Crystal, Symmetry, Case, Functional, Remark, Result, expt.
In2BNP2, Cm, "-2.25% uniaxial strain along [001], other dimensions held", HISS, -, theoretical Eg^dir 1.290 eV; strain energy Es 5.417 meV/atom; uniaxial stress (tension positive) -4.698 GPa, -
Ta₂AgCl₁₂, P1̄, -, DFT-LDA, doubtful: it includes the strain energy of another functional's geometry, heat of formation -1.31 eV/atom, -
NaIn₃P₂Se₂, P4̄m2, -, PET-OMAD-S (machine-learned potential), -, V/N 27.9 Å³/atom, -
Hg₂Be₃S₅, R3m, -, r²SCAN, -, V/N 18.5 Å³/atom, -
yavapaiite-type BaGeP₂O₈, C2/m, -, TM, -, theoretical Eg^dir 4.683 eV, -
La₂Pd₂Sn, Immm, -, HSE, -, theoretical electronic band gap 0.00 eV, -
Mg₂Zn₅S₅Te₂, R3m, -, r²SCAN, without LO-TO splitting, highest-frequency Γ mode without LO–TO splitting 396 cm^-1, -
Sc₂TeS, P6₃/mmc, ε_biax = -1.2% in the (0001) plane, r²SCAN, -, density of states within about 0.2 eV of the Fermi energy 0.330 states/eV per atom; strain energy Es 2.724 meV/atom; mean in-plane stress σ∥ (positive = tensile) -1.793 GPa, -
chalcopyrite silver indium telluride, -, -, r²SCAN, -, lowest Γ-point phonon frequency excluding acoustic modes (imaginary reported as negative) 29.05 cm^-1, -
Cd₂HgS₂Te, P3m1, -, vdW-DF-cx, -, heat of formation -0.37 eV/atom, -
Cs₂AgRhH₆, P3̄m1, -, PET-OMAD-S (machine-learned potential), -, V/N 17.3 Å³/atom, -
Cu₂CdSiSTe₂Se, Cm, shear strain of +3.6% between the [100] and [010] directions, HSE, without LO-TO splitting, highest-frequency Γ mode without LO–TO splitting 455 cm^-1, -
silver nickelate, C2/m, -, GGA-PBEsol, -, density of states within about 0.4 eV of the Fermi energy 0.631 states/eV per atom; maximum zone-centre vibrational frequency of the computational cell 535.6 cm^-1, -
gallium nitride, -, ε_biax = +1% in the (112̄0) plane, BEEF-vdW, -, strain energy Es 2.491 meV/atom; mean in-plane stress σ∥ (positive = tensile) 3.489 GPa, -
BePb₄SSe₄, R3m, -, GGA-PBEsol, -, CBM effective mass 0.57 m₀, -
LaSeS, Cm, -, PET-OMat-S (machine-learned potential), -, heat of formation -1.76 eV/atom, -
Ta₅Nb, Cmmm, -, r²SCAN+SOC, -, theoretical electronic band gap 0.00 eV, -
rhombohedral molybdenum disulfide, -, -, HSE06+D3(BJ), -, V/N 16.5 Å³/atom, volume = 17.68 Å³/atom (diffraction)
Sn2SSeTe2, P3m1, -, rVV10, -, lowest Γ-point phonon frequency excluding acoustic modes (imaginary reported as negative) 25.20 cm^-1, -
Ni₄Ag, R3̄m, -, WC, doubtful: it includes the strain energy of another functional's geometry, heat of formation 0.19 eV/atom, -
Mo₂Sn₃Sb, Fmm2, -, HSE, without LO-TO splitting, highest-frequency Γ mode without LO–TO splitting 236 cm^-1, -
Hf₄TiS₆Se₄, P3m1, -, BEEF-vdW, -, heat of formation -1.46 eV/atom, -
MoTi₅C₄Si₂, P3m1, -, GGA-PBEsol, -, elastic constant C33 378.5 GPa; elastic constant C44 180.3 GPa; Hill-averaged Poisson ratio 0.211; aggregate compressional wave velocity VP 8.878 km s⁻¹; transverse wave speed cT in a polycrystalline solid 5.371 km s⁻¹; Debye characteristic temperature from elastic data 779.2 K, -
Ba₂ScO₃, Immm, under uniaxial strain of +1.5% in the [001] direction, HSE, without LO-TO splitting, highest-frequency Γ mode without LO–TO splitting 459 cm^-1, -